DFT results

Sn3MgO4 [Amm2], biaxially strained by -0.8% in the (001) plane by PBE+D3(BJ) -> lowest optical phonon at the zone centre (negative if imaginary) 77.33 cm⁻¹, mean electronic relative permittivity 6.533
ordered SnSe1.25S0.75 [Cm], +4.5% uniaxial strain parallel to [001] by DFT-LDA -> hole mass (harmonic mean over directions) 0.732 m_e
beta-quartz silicon(IV) oxide by PBE+D3(BJ) -> volume 13.7 Å³/atom; vs lab value: volume = 13.23 Å³/atom (diffraction)
CoCuIn2 [P-6m2], at p = 9 GPa by GGA-PBEsol -> lattice constant a 2.942 Å, lattice constant c 8.068 Å, density 9.667 g/cm³, mean distance to the nearest neighbour 2.611 Å, shortest distance from Cu to its first shell of neighbours 2.689 Å, longest distance from Cu to its first shell of neighbours 2.942 Å
KSrCO3F [P-6m2], ε = +4.5% along [0001], all other strain components zero by PBE+D3(BJ)-ATM -> lowest optical phonon at the zone centre (negative if imaginary) 71.62 cm⁻¹, mean electronic relative permittivity 2.289, long-wavelength refractive index (mean over directions) 1.513, birefringence (extraordinary less ordinary index) -0.120; vs lab value: unstrained KSrCO3F (P-6m2): size of the birefringence = 0.1049 (at 1064 nm, refractive indices measured at five wavelengths)
Fe3Co4Ni5 [P2/m] by MEAM (force field) -> bulk modulus 203 GPa
rock-salt ZrN [Fm-3m] by DFT-LDA (remark: without LO-TO splitting) -> top optical phonon 514 cm-1
ordered Sn0.125Si0.875C [R3m] by GGA-PBE (remark: doubtful: the gap is so narrow that the bands may be inverted) -> mean electron mass 0.31 m_e